First-principles data

Q: What does PBEsol give for a (111)-oriented Cu3Au-type PtNi3 surface (4.2 Å thick layer)?
A: The vacuum work function is 5.32 eV.

Q: What does HSE06 give for a neutral Cs antisite on the Rb site (CsRb) in CsRbTe3 (space group Cc) (cell size N_atoms = 30)?
A: The calculated maximum gap around the Fermi energy is 1.118 eV and the calculated gap between the highest occupied and lowest unoccupied levels is 1.118 eV.

Task: estimate the PBEsol result for Ag replacing Ni (AgNi) in Ir2CoNiAl4 (space group P4/mmm) (1 of 4 replaced).
Answer: density of states within about 0.4 eV of the Fermi energy 0.405 states/eV per atom, spin polarization near E_F 4.59 %, total spin magnetic moment of the cell 1.629 μB and max. atomic spin moment m_s 0.447 μB

Q: What does r²SCAN give for a neutral vacant Si site (VSi) in Y2TiNbSi2 (space group P-4m2) (cell size N_atoms = 24) (remark: doubtful: the cells may be in different spin or electronic states, so their differences needn't come from the stated change)?
A: The spin polarization near E_F is 18.28 % and the total spin magnetic moment of the cell is 5.074 μB.

Task: estimate the SevenNet-0 (machine-learned potential) result for Ti4Co3 (space group P63/m).
Answer: Voigt–Reuss–Hill shear modulus 21.79 GPa, aggregate Young's modulus Y (VRH) 61.78 GPa, C11 136.1 GPa, C12 102.2 GPa, C13 122.3 GPa and C33 204.3 GPa

Task: estimate the PBEsol result for a (10-11)-oriented Sc4S surface (space group R-3m) (8.8 Å thick layer) (remark: doubtful: the cells may differ in a second way, such as a distortion that only some of them made, so their differences needn't come from the stated change).
Answer: surface energy σ 1.01 J/m²

Q: What does HSE06 give for a substitutional Lu dopant (LuSn) in α-elemental tin (space group Fd-3m) (Lu doping level: 3.12%)?
A: The density of states within about 0.4 eV of the Fermi energy is 0.182 states/eV per atom.

Q: What does PBEsol give for Ni5Al2In (space group Cmmm)?
A: The density of states within about 0.4 eV of the Fermi energy is 0.459 states/eV per atom and the E_mix (ref. Ni5Al3 and Ni5In3, both Cmmm) is 36.71 meV/atom.

Task: estimate the HSE06 result for ordered GdTa0.5Nb0.5O4 (space group P2).
Answer: net spin moment 1.17 μB per atom

Q: What does DD-RSH-CAM give for a neutral Al antisite on the P site (AlP) in ordered AlP0.25As0.75 (space group Pm) (cell size N_atoms = 32)?
A: The calculated maximum gap around the Fermi energy is 0.807 eV, the total spin magnetic moment of the cell is 2 μB and the max. atomic spin moment m_s is 0.213 μB.

Q: What does HSE06 give for the (100) surface of sodium carbodiimide (Na2CN2) (space group C2/m) (11.8 Å thick layer)?
A: The VBM depth below vacuum is 4.73 eV.

Q: What does LDA give for a (0001) film of Ni2AgIn2 (about 10 Å thick (on the ordered crystal's own axes), with Al for the outermost In)?
A: The vacuum work function is 4.45 eV.

Task: estimate the r²SCAN result for a (10-10)-oriented AgGa3Al surface (space group P63mc) (5.1 Å thick layer) (remark: doubtful).
Answer: density of states within about 0.2 eV of the Fermi energy 0.344 states/eV per atom

Q: What does r2SCAN0+SOC give for KCuBi2S4 (space group P21)?
A: The calculated maximum gap around the Fermi energy is 1.857 eV and the calculated gap between the highest occupied and lowest unoccupied levels is 1.857 eV.

Q: What does HSE06 give for ScCo2Sn (space group P4/mmm)?
A: The average volume per atom is 15.4 Å³ per atom.
In experiments on ScCo2Sn (Fm-3m), the volume is 14.81 Å³/atom (diffraction).

Task: estimate the PET-OMat-S+D3(BJ) (machine-learned potential) result for ordered In0.2Ga0.8P0.8Sb0.2 (space group Imm2) (remark: without LO-TO splitting).
Answer: highest optical phonon frequency at Γ 378 1/cm

Task: estimate the vdW-DF-cx result for the (10-11) surface of RaCa2As2 (space group P-3m1) (11.2 Å film).
Answer: electron affinity 2.17 eV

Q: What does PBE0 give for Ga replacing Cu (GaCu) in chalcopyrite copper indium ditelluride (1 of 8 replaced) (remark: doubtful)?
A: The total spin magnetic moment of the cell is 0.000 μB.

Q: What does r²SCAN give for BaSnCuSe3 (space group P21/m)?
A: The density of states within about 0.4 eV of the Fermi energy is 0.439 states/eV per atom.

Q: What does LDA give for Sb replacing S (SbS) (site 2 of 2) in ScIn3S6 (space group R3) (1 of 18 replaced)?
A: The calculated maximum gap around the Fermi energy is 0.301 eV and the calculated gap between the highest occupied and lowest unoccupied levels is 0.000 eV.

Task: estimate the r2SCAN+rVV10 result for BaSrLa2CoTe2O12 (space group R3).
Answer: average volume per atom 13.2 Å³ per atom

Task: estimate the PBEsol result for a neutral As vacancy (site 2 of 6) in InAl7As8 (space group Pmm2) (32-atom cell, from the pure elements).
Answer: formation energy E_f 4.10 eV

Task: estimate the PBEsol result for a neutral Zn vacancy (site 2 of 3) in MgCu4Zn3 (space group P4/mmm) (32-atom cell, from the pure elements).
Answer: formation energy E_f 1.74 eV

Task: estimate the HSE06 result for a (001)-oriented PdAu2Zn6 surface (space group C2/m) (7.8 Å thick layer).
Answer: density of states within about 0.2 eV of the Fermi energy 0.249 states/eV per atom

Q: What does HSE06 give for a (100)-oriented HfNbPd surface (space group P4/nmm) (6.8 Å thick layer)?
A: The calculated VBM–CBM gap is 0.00 eV.

Task: estimate the HSE06 result for Sb replacing Ge (SbGe) in tantalum digermanide (TaGe2) (space group P3212) (1 of 18 replaced).
Answer: ΔE_sub 0.94 eV

Task: estimate the WC result for a (100)-oriented Ba4AsBr5 surface (space group Immm) (9.7 Å thick layer) (remark: doubtful: it includes the strain energy of another functional's geometry).
Answer: surface energy σ 0.40 J/m²

Q: What does LDA give for Li3Ca2Sc3 (space group Amm2)?
A: The S-wave velocity of the polycrystalline material is 2.606 km s⁻¹ and the Debye temperature Θ_D from the average sound velocity is 302.1 K.

Task: estimate the MACE-MPA-0 (machine-learned potential) result for lithium metathioborate (LiBS2) (space group I-42d).
Answer: bulk modulus K 80 GPa

Task: estimate the PBEsol result for a (101)-oriented Nb2Rh surface (space group I4/mcm) (10.0 Å thick layer).
Answer: density of states within about 0.2 eV of the Fermi energy 1.159 states/eV per atom

Task: estimate the MS1 result for ordered Ba0.5Sr0.5Al (space group Cmcm) (remark: doubtful: it includes the strain energy of another functional's geometry).
Answer: formation energy per atom -0.27 eV/atom

Task: estimate the r²SCAN result for a (10-10)-oriented Mg3RhCu2 surface (space group P-3m1) (15.2 Å thick layer).
Answer: mean NN distance 2.607 angstrom, slab thickness between the outermost nuclei 13.90 angstrom and shortest interatomic distance 2.476 angstrom